Computed values

According to rev-vdW-DF2, VReS4 in P-6m2 (at 2 GPa) has a length of lattice vector a of 3.135 Å, a lattice parameter c of 11.44 Å, a theoretical density of 6.230 g cm⁻³ and an average nearest-neighbor distance ⟨d$_{NN}$⟩ of 2.367 Å.
According to PBE+D3(BJ), Mo$_{3}$WS$_{6}$Se$_{2}$ in P3m1 ((0001)-plane biaxial strain: +3%) has a length of lattice vector a of 3.275 Å, a lattice parameter c of 24.23 Å, a theoretical density of 6.067 g cm⁻³, an average nearest-neighbor distance ⟨d$_{NN}$⟩ of 2.445 Å, a d$_{min}$(S–first shell) of 2.419 Å and a longest S bond length in the first coordination shell of 2.435 Å.
According to PBE, Cd$_{2}$Ag$_{4}$CS$_{2}$ in P4/mmm (1.5 GPa) has a length of lattice vector a of 4.618 Å, a lattice parameter c of 7.494 Å, a theoretical density of 7.611 g cm⁻³, an average nearest-neighbor distance ⟨d$_{NN}$⟩ of 2.491 Å and a d$_{avg}$ (Ag site to first-shell neighbours) of 2.963 Å.
According to rev-vdW-DF2, PbGeS$_{2}$ in Pmc2$_{1}$ (under uniaxial strain of -1.5% in the [100] direction) has a length of lattice vector a of 3.865 Å, a unit-cell edge length b of 4.322 Å, a lattice parameter c of 11.14 Å, a theoretical density of 6.140 g cm⁻³, an average nearest-neighbor distance ⟨d$_{NN}$⟩ of 2.505 Å and a d$_{min}$(S–first shell) of 2.363 Å.
At the LDA level, Sc3InAlN5 in R3m (+3.6% biaxial strain in the (0001) plane) shows a length of lattice vector a of 3.232 Å, a lattice parameter c of 37.04 Å, a theoretical density of 5.153 g cm⁻³, an average nearest-neighbor distance ⟨d$_{NN}$⟩ of 2.220 Å, a d$_{min}$(N–first shell) of 2.169 Å and a longest N bond length in the first coordination shell of 2.302 Å.
According to PBE, cadmium manganese sulfide (CdMnS$_{2}$) in C2/m has a length of lattice vector a of 6.525 Å, a unit-cell edge length b of 3.751 Å, a lattice parameter c of 6.274 Å, a theoretical density of 5.006 g cm⁻³, an average nearest-neighbor distance ⟨d$_{NN}$⟩ of 2.638 Å and an interaxial angle β in the conventional cell of 90.25 degrees.
At the PBEsol level, strontium titanium ruthenium oxide (Sr$_{2}$TiRuO$_{6}$) in I4/m ((001)-plane biaxial strain: -1.6%) shows a length of lattice vector a of 5.414 Å, a lattice parameter c of 7.884 Å, a theoretical density of 6.039 g cm⁻³, an average nearest-neighbor distance ⟨d$_{NN}$⟩ of 2.066 Å and a lattice strain perpendicular to the (001) planes of 1.237 %.
At the PBE level, Ga$_{2}$PN in P$\bar{4}$m2 (8 GPa) shows a length of lattice vector a of 3.494 Å, a lattice parameter c of 4.904 Å, a theoretical density of 5.116 g cm⁻³, an average nearest-neighbor distance ⟨d$_{NN}$⟩ of 2.081 Å, a d$_{min}$(Ga–first shell) of 2.020 Å and a longest Ga bond length in the first coordination shell of 2.262 Å.
At the PBEsol level, ZrCd$_{2}$ intermetallic in I4/mmm ((001)-plane biaxial strain: -3%) shows a length of lattice vector a of 3.024 Å, a lattice parameter c of 13.16 Å, a theoretical density of 8.720 g cm⁻³, an average nearest-neighbor distance ⟨d$_{NN}$⟩ of 3.024 Å, a d$_{min}$(Zr–first shell) of 3.024 Å and a longest Zr bond length in the first coordination shell of 3.077 Å.
According to PBE, yttrium scandium indium nitride (YScIn$_{2}$N$_{4}$) in Pmm2 has a length of lattice vector a of 3.351 Å, a unit-cell edge length b of 4.744 Å, a lattice parameter c of 6.576 Å, a theoretical density of 6.665 g cm⁻³, an average nearest-neighbor distance ⟨d$_{NN}$⟩ of 2.316 Å and a d$_{min}$(Sc–first shell) of 2.269 Å.
At the r²SCAN level, CdSnSTe in R3m shows a length of lattice vector a of 4.211 Å, a lattice parameter c of 20.70 Å, a theoretical density of 6.123 g cm⁻³ and an average nearest-neighbor distance ⟨d$_{NN}$⟩ of 2.877 Å.
According to PBEsol, potassium chromium oxide (KCr$_{3}$O$_{8}$) in C2/m (under uniaxial strain of -2% in the [001] direction) has a length of lattice vector a of 8.642 Å, a unit-cell edge length b of 5.438 Å, a lattice parameter c of 7.466 Å, a theoretical density of 3.066 g cm⁻³, an average nearest-neighbor distance ⟨d$_{NN}$⟩ of 1.756 Å and a d$_{min}$(Cr–first shell) of 1.606 Å. Experimentally, KCr3O8 (C2/m) has a = 8.572, b = 5.463, c = 7.623 Å (X-ray powder diffraction, on the paper's own axes).
According to PBE, barium bismuth niobium oxide (Ba$_{2}$BiNbO$_{6}$) in P4/mmm (4 GPa) has a length of lattice vector a of 4.282 Å, a lattice parameter c of 8.544 Å, a theoretical density of 7.129 g cm⁻³, an average nearest-neighbor distance ⟨d$_{NN}$⟩ of 2.247 Å, a d$_{min}$(Nb–first shell) of 1.915 Å and a longest Nb bond length in the first coordination shell of 2.141 Å.
At the PBEsol level, TiTa$_{2}$AlCo$_{8}$ intermetallic in P3m1 shows a length of lattice vector a of 4.669 Å, a lattice parameter c of 7.601 Å, a theoretical density of 10.51 g cm⁻³ and an average nearest-neighbor distance ⟨d$_{NN}$⟩ of 2.435 Å.
At the PBE level, tungsten molybdenum oxide (W$_{3}$MoO$_{12}$) in Pmm2 (under uniaxial strain of +1.2% in the [010] direction) shows a length of lattice vector a of 5.317 Å, a unit-cell edge length b of 10.83 Å, a lattice parameter c of 4.006 Å, a theoretical density of 6.044 g cm⁻³, an average nearest-neighbor distance ⟨d$_{NN}$⟩ of 1.835 Å and a d$_{min}$(O–first shell) of 1.718 Å.
According to rev-vdW-DF2, iron zinc telluride (FeZnTe$_{2}$) in P$\bar{4}$m2 ((001)-plane biaxial strain: +2.4%) has a length of lattice vector a of 4.138 Å, a lattice parameter c of 5.960 Å, a theoretical density of 6.126 g cm⁻³, an average nearest-neighbor distance ⟨d$_{NN}$⟩ of 2.667 Å, a d$_{min}$(Te–first shell) of 2.667 Å and a longest Te bond length in the first coordination shell of 2.667 Å.
According to PBEsol, sodium lithium zinc oxide (NaLiZnO$_{2}$) in I4mm (7.5 GPa) has a length of lattice vector a of 3.075 Å, a lattice parameter c of 11.91 Å, a theoretical density of 3.755 g cm⁻³ and an average nearest-neighbor distance ⟨d$_{NN}$⟩ of 1.885 Å.
At the PBE+D3(BJ) level, indium gallium selenide (InGaSe$_{2}$) in P$\bar{3}$m1 shows a length of lattice vector a of 3.893 Å, a lattice parameter c of 16.41 Å, a theoretical density of 5.279 g cm⁻³ and an average nearest-neighbor distance ⟨d$_{NN}$⟩ of 2.572 Å.
According to PBEsol, Fe$_{2}$Pt$_{3}$Ni$_{3}$ intermetallic in Pmmm has a length of lattice vector a of 3.631 Å, a unit-cell edge length b of 3.734 Å, a lattice parameter c of 7.419 Å, a theoretical density of 14.41 g cm⁻³ and an average nearest-neighbor distance ⟨d$_{NN}$⟩ of 2.557 Å.
At the r²SCAN+rVV10 level, Mo2SeTe3 in P3m1 shows a length of lattice vector a of 3.481 Å, a lattice parameter c of 13.90 Å, a theoretical density of 7.440 g cm⁻³ and an average nearest-neighbor distance ⟨d$_{NN}$⟩ of 2.661 Å.
At the PBEsol level, titanium aluminum oxide (TiAl$_{3}$O$_{6}$) in R3 ((0001)-plane biaxial strain: +0.75%) shows a length of lattice vector a of 4.924 Å, a lattice parameter c of 13.19 Å, a theoretical density of 4.044 g cm⁻³, an average nearest-neighbor distance ⟨d$_{NN}$⟩ of 1.894 Å, a d$_{min}$(O–first shell) of 1.870 Å and a longest O bond length in the first coordination shell of 2.113 Å.
According to PBE+D3(BJ), NbMoS2Se2 in P3m1 has a length of lattice vector a of 3.286 Å, a lattice parameter c of 12.30 Å, a theoretical density of 5.928 g cm⁻³, an average nearest-neighbor distance ⟨d$_{NN}$⟩ of 2.475 Å, a d$_{min}$(Se–first shell) of 2.539 Å and a longest Se bond length in the first coordination shell of 2.584 Å.
According to PBE, TaCo$_{3}$ intermetallic in R$\bar{3}$m (under uniaxial strain of +4.5% in the [0001] direction) has a length of lattice vector a of 5.106 Å, a lattice parameter c of 19.58 Å, a theoretical density of 12.09 g cm⁻³, an average nearest-neighbor distance ⟨d$_{NN}$⟩ of 2.491 Å, a d$_{min}$(Co–first shell) of 2.428 Å and a longest Co bond length in the first coordination shell of 2.687 Å. Experiment gives unstrained TaCo3 (α, Cu3Au type, Pm-3m) a density of 12.25 g/cm³ (X-ray density, metastable phase, X-ray diffraction). Experiment gives unstrained TaCo3 (R-3m) a = 5.186, c = 18.87 Å (diffraction).
At the PBE level, Sn$_{4}$Pb$_{2}$S$_{3}$Se$_{3}$ in Pm (under uniaxial strain of -1% in the [001] direction) shows a length of lattice vector a of 7.373 Å, a unit-cell edge length b of 4.249 Å, a lattice parameter c of 10.40 Å, a theoretical density of 6.228 g cm⁻³, an average nearest-neighbor distance ⟨d$_{NN}$⟩ of 2.890 Å and a d$_{min}$(S–first shell) of 2.825 Å.